Calculated properties

According to r2SCAN+rVV10, CaAl5 (space group P6/mmm) has a volume of 19.6 Å³ per atom.

According to DFT (r2SCAN), PrHfPt (space group P4/nmm) has a volume of 25.1 Å³ per atom.

According to r2SCAN+rVV10, ErCu2ScTe4 (space group P2/m) has a volume of 26.4 Å³ per atom.

According to r2SCAN+rVV10, Sc2TlP (space group P6_3/mmc) has a volume of 21.8 Å³ per atom.

At the DFT (r2SCAN) level, Ti35W (space group P-6m2) shows a volume of 17.2 Å³ per atom.

According to r2SCAN+rVV10, Sc4Se3S (space group Cmmm) has a volume of 19.5 Å³ per atom.

According to r2SCAN+U, BaMn(AsO4)2 (space group C2/m) has a volume of 14.0 Å³ per atom.

At the DFT (r2SCAN) level, TlGaTe2 (thallium gallium telluride) (space group I4/mcm) shows a volume of 31.8 Å³ per atom. When TlGaTe2 (I4/mcm) is measured, the volume is 30.48 Å³/atom (diffraction).

According to DFT (r2SCAN), Sc2InSe (space group P6_3/mmc) has a volume of 22.5 Å³ per atom.

At the DFT (r2SCAN) level, La8Ga2Ti2O19 (space group Pm) shows a volume of 15.9 Å³ per atom.

At the DFT (r2SCAN) level, Rh2AlGe2 (space group P-3m1) shows a volume of 15.6 Å³ per atom.

According to DFT (r2SCAN), Hf3Ru3GeAs2 (space group P-62m) has a volume of 16.1 Å³ per atom.